{"formula": "SiSn(0 1 0) surface", "sg": "Imm2, #44", "case": "H-terminated 11.1 Å slab", "xc": "DFT-HSE06", "electron affinity (EA) [eV]": 3.59}
{"formula": "ScSbS₂Te", "case": "2D sheet", "xc": "DFT (LDA)", "remark": "doubtful", "electron affinity (EA) [eV]": 5.03}
{"formula": "CdPO₃", "case": "2D sheet", "xc": "DFT (LDA)", "electron affinity (EA) [eV]": 6.20}
{"formula": "SnGeSb₄Te₈", "sg": "P2/m, #10", "case": "2D sheet, 1 layer thick", "xc": "DFT-r2SCAN", "electron affinity (EA) [eV]": 4.14}
{"formula": "monoclinic KO₃Cl(0 1 0) surface", "case": "14.0-Å-thick slab", "xc": "DFT-PBEsol", "electron affinity (EA) [eV]": 1.59}
{"formula": "PbSbS₂Br(1 0 0) surface", "sg": "C2/m, #12", "case": "6.8-Å-thick slab", "xc": "DFT-r2SCAN", "electron affinity (EA) [eV]": 4.77}
{"formula": "LaLuY₂O₆(0 1 0) surface", "sg": "Cm, #8", "case": "3.6-Å-thick slab", "xc": "DFT-r2SCAN", "electron affinity (EA) [eV]": 1.60}
{"formula": "HfFeSe(1 1 0) surface", "sg": "F4̄3m, #216", "case": "4.1-Å-thick slab", "xc": "DFT-PBE", "remark": "doubtful", "electron affinity (EA) [eV]": 3.51}
{"formula": "BaHgO2", "sg": "R-3m", "case": "(11-20) surface, 4.2 Å film", "xc": "DFT-PBE", "electron affinity (EA) [eV]": 2.06}
{"formula": "Sr₂NF", "case": "slab model of the (112̄0) surface, roughly 8 Å in thickness, a {110} face of the cubic parent, outermost fluorine substituted with hydrogen", "xc": "PBE+D3(BJ)", "electron affinity (EA) [eV]": 1.18}
{"formula": "SiGe", "sg": "Imm2", "case": "(010) surface, 11.9 Å film, hydrogen-capped", "xc": "DFT-PBEsol", "electron affinity (EA) [eV]": 3.53}
{"formula": "MgZnO₂(112̄0) surface", "sg": "R3̄m, #166", "case": "9.0-Å-thick slab", "xc": "PW91", "electron affinity (EA) [eV]": 3.43}
{"formula": "GaAs", "case": "(10-10) film, about 10 Å thick, with N for the outermost As", "xc": "HSE06@PBE", "electron affinity (EA) [eV]": 4.49}
{"formula": "Si₂GeN₄(0 1 0) surface", "sg": "P2₁/m, #11", "case": "4.4-Å-thick slab", "xc": "DFT-PBEsol", "electron affinity (EA) [eV]": 5.24}
{"formula": "InGaAl₂P₄(0 1 0) surface", "sg": "Cm, #8", "case": "4.0-Å-thick slab", "xc": "HSE06@PBE", "electron affinity (EA) [eV]": 3.45}
{"formula": "YSc2N3", "sg": "I4/mmm", "case": "(110) surface, 4.6 Å film", "xc": "DFT-HSE06", "electron affinity (EA) [eV]": 2.01}
{"formula": "portlandite (CaH₂O₂)", "case": "2D sheet, 3 layers thick", "xc": "PBE+D3(BJ)", "electron affinity (EA) [eV]": 1.07}
{"formula": "MgLa₂TiO₆(112̄0) surface", "sg": "R3̄, #148", "case": "5.6-Å-thick slab", "xc": "DFT-PBE", "electron affinity (EA) [eV]": 2.30}
{"formula": "beta-BaZn2As2", "sg": "I4/mmm", "case": "(101) surface, 11.7 Å film", "xc": "DFT-PBEsol", "electron affinity (EA) [eV]": 4.11}
{"formula": "Cs2O", "case": "(11-20) film, about 8 Å thick, with Rb for the outermost Cs", "xc": "DFT-r2SCAN", "electron affinity (EA) [eV]": 1.10}
{"formula": "Ta₂O₅(0 1 0) surface", "sg": "Pmmn, #59", "case": "19.7-Å-thick slab", "xc": "PBE0@PBE", "electron affinity (EA) [eV]": 3.66, "experiment": "Ta2O5 (phase not stated): electron affinity = 3.3 eV"}
{"formula": "Ge₂SSe", "sg": "P2₁/m, #11", "case": "2D sheet, 1 layer thick", "xc": "rev-vdW-DF2", "electron affinity (EA) [eV]": 3.49}
{"formula": "GeSiO₄(1 1 0) surface", "sg": "C222₁, #20", "case": "15.0-Å-thick slab", "xc": "DFT-PBE", "electron affinity (EA) [eV]": 4.39}
{"formula": "In₄AlAs₅(1 0 0) surface", "sg": "I4̄m2, #119", "case": "4.3-Å-thick slab", "xc": "DFT-r2SCAN", "electron affinity (EA) [eV]": 3.55}
{"formula": "CdGeAs2", "case": "(110) film, about 8 Å thick (on the ordered crystal's own axes), with Bi for the outermost As", "xc": "PBE+D3", "electron affinity (EA) [eV]": 3.91}
{"formula": "SrAgAs(112̄0) surface", "sg": "P6₃/mmc, #194", "case": "4.4-Å-thick slab", "xc": "DFT (LDA)", "electron affinity (EA) [eV]": 3.47}
{"formula": "In₅AlTe₆", "case": "2D sheet", "xc": "rSCAN", "remark": "doubtful", "electron affinity (EA) [eV]": 3.72}
{"formula": "beta-Ga2O3", "sg": "C2/m", "case": "(100) surface, 12.1 Å film", "xc": "DFT-PBE", "electron affinity (EA) [eV]": 5.05, "experiment": "electron affinity = 4 eV (single crystal, (100) face, photoemission spectroscopy)"}
{"formula": "β-PbO", "sg": "Pbcm, #57", "case": "2D sheet, 2 layers thick", "xc": "DFT-r2SCAN", "electron affinity (EA) [eV]": 2.11}
{"formula": "brookite TiO₂(0 1 0) surface", "case": "4.6-Å-thick slab", "xc": "PBEsol+U", "electron affinity (EA) [eV]": 4.35, "experiment": "TiO2 (phase not stated): electron affinity = 4.2 eV (approximate, solar cell photoanode)"}
{"formula": "In₂TeSe", "sg": "P6₃mc, #186", "case": "2D sheet, 1 layer thick", "xc": "HSE06@PBE", "remark": "doubtful", "electron affinity (EA) [eV]": 3.92}
{"formula": "W5S6Se4", "sg": "Cm", "case": "sheet, 2 layers", "xc": "PBE+D3(BJ)", "remark": "doubtful", "electron affinity (EA) [eV]": 3.78}